## tetragonal Nb₄TiC₄(0 0 1) surface in I4/m, 8.9 Å thick
HSE06 results
vacuum work function: 3.71 eV

## Al4P2AsSb in I-4, Si substituting for P (site 1 of 2), 1 in 8
optB88-vdW results
remark: doubtful
total spin magnetic moment of the cell: 0.331 Bohr magnetons
largest single-site spin moment (m_max): 0.111 Bohr magnetons

## GeSb2Te4 in R3m, Pt substituting for Ge, 1 in 4
HISS results
computed occupied-unoccupied gap: 0.128 eV

## tetragonal AgSrF₄ in I4/mcm
PBEsol results
DOS within ~0.4 eV of E_F: 0.448 states/eV per atom

## trigonal ZnCuPtY₃Mg₃ in P3
r2SCAN results
DOS within ~0.4 eV of E_F: 0.736 states/eV per atom

## monoclinic SnPb₂MgTe₄ in P2/m, neutral lead monovacancy (V_Pb) (site 2 of 2), pure-element reservoirs, 32-atom supercell
HSE06 results
remark: doubtful: it includes the strain energy of another functional's geometry
E_f: 1.44 eV

## tetragonal CdSiP₂ in I-42d, tantalum at the cadmium position (Ta_Cd), 1 in every 10 substituted
HSE06 results
computed largest gap near E_F: 0.844 eV
computed occupied-unoccupied gap: 0.403 eV
total spin magnetic moment of the cell: 1 Bohr magnetons
largest single-site spin moment (m_max): 0.452 Bohr magnetons
experiment: undoped CdSiP2 (I-42d): band gap 2.2 eV

## PbCd5S3Se3 in Cm, neutral Se vacancy (site 3 of 3), 36-atom cell, from the pure elements
r2SCAN results
E_f: 2.62 eV

## tetragonal Ir₂SrAs₂ in I4/mmm, tin at the arsenic position (Sn_As), 1 in every 10 substituted
BEEF-vdW results
energy of substitution: 0.47 eV

## orthorhombic ZnBeSe₂(1 1 0) surface in Pmn2₁, 10.2 Å thick
LDA results
electron affinity (EA): 4.16 eV

## monoclinic ordered In₀.₄Ga₀.₆P₀.₈As₀.₂ in Cm, neutral antisite indium on the gallium sublattice (In_Ga) (site 1 of 3), pure-element reservoirs, 30-atom supercell
SevenNet-0 (machine-learned potential) results
E_f: 0.36 eV

## triclinic ordered AgSn₀.₅Ge₀.₅SiP₃ in P1
PET-OMAD-S (machine-learned potential) results
atomic volume: 20.7 Å³/atom

## monoclinic ordered InP₀.₄Sb₀.₆ in Cm, neutral antisite antimony on the indium sublattice (Sb_In) (site 3 of 5), pure-element reservoirs, 40-atom supercell
r2SCAN+D4 results
E_f: 1.66 eV

## trigonal Ag₃Au₂La₄ in P-3m1
PET-OMAD-S (machine-learned potential) results
minimum optical phonon frequency ω_min at the Γ point (imaginary modes negative): 38.26 cm^-1

## orthorhombic Pt₃La₂As in Fmmm
r2SCAN results
DOS within ~0.4 eV of E_F: 0.436 states/eV per atom

## monoclinic AgRb₂Cl₇(0 1 0) surface in C2/m, 6.9 Å thick
r2SCAN results
surface energy: 0.14 J m⁻²